DFT results

Within r²SCAN, ClOF<sub>3</sub> (chlorine trifluoride oxide) [Cm] is found to have a volume of 15.1 Å³ per atom.
When MnO (Fm-3m) is measured, the volume is 10.98 Å³/atom (diffraction). Within r2SCAN+U, MnO (manganese(II) oxide) [P321] is found to have a volume of 13.2 Å³ per atom.